DFT results

At the optB88-vdW level, C16 Zr2Ni (space group I4/mcm) shows a bulk modulus B of 123 GPa. Experimentally, Zr2Ni (I4/mcm) has a bulk modulus of 119 GPa (CuAl2 (C16) type, extrapolated to 0 K).
At the revPBE level, IrSn2 (space group Fm-3m) shows a volume of 22.5 Å3/atom. Experimentally, IrSn2 (Fm-3m) has a volume of 21.22 Å³/atom (diffraction).